DFT results

At the r²SCAN+rVV10 level, YBiIn2O6 (space group P21/m) shows a V/N of 13.2 Å3/atom.
According to r²SCAN+U, AlRuVO5 (space group P21/c) has a V/N of 9.6 Å3/atom.
At the r²SCAN+U level, Na₂SrNi₂O₆ (space group C2/c) shows a V/N of 11.7 Å3/atom.
According to r²SCAN+U, CoZrRuO₆ (space group P3̄1c) has a V/N of 10.4 Å3/atom.
According to r2SCAN, Ca₂Cu₅N₃ (space group Cmmm) has a V/N of 16.8 Å3/atom.
According to r²SCAN+rVV10, BeGa₂Te₂ (space group P4̄m2) has a V/N of 26.9 Å3/atom.
At the r²SCAN+rVV10 level, Al₂MoSe₄ (space group P1̄) shows a V/N of 23.1 Å3/atom.
According to r²SCAN+rVV10, TiSiOF₆ (space group Cc) has a V/N of 13.0 Å3/atom.
According to r²SCAN+rVV10, AlZr₃N₅ (space group C2/m) has a V/N of 12.7 Å3/atom.
According to r²SCAN+rVV10, Fe₂(S₂)(SO₄)₂·22H₂O (space group P1̄) has a V/N of 8.7 Å3/atom.
At the r²SCAN+U level, CoF₂ (space group Pbcn) shows a V/N of 11.6 Å3/atom. As measured, CoF2 (P42/mnm) has a volume of 11.68 Å³/atom (diffraction).
According to r²SCAN+U+rVV10, W2MoO7 (space group Cmmm) has a V/N of 12.7 Å3/atom.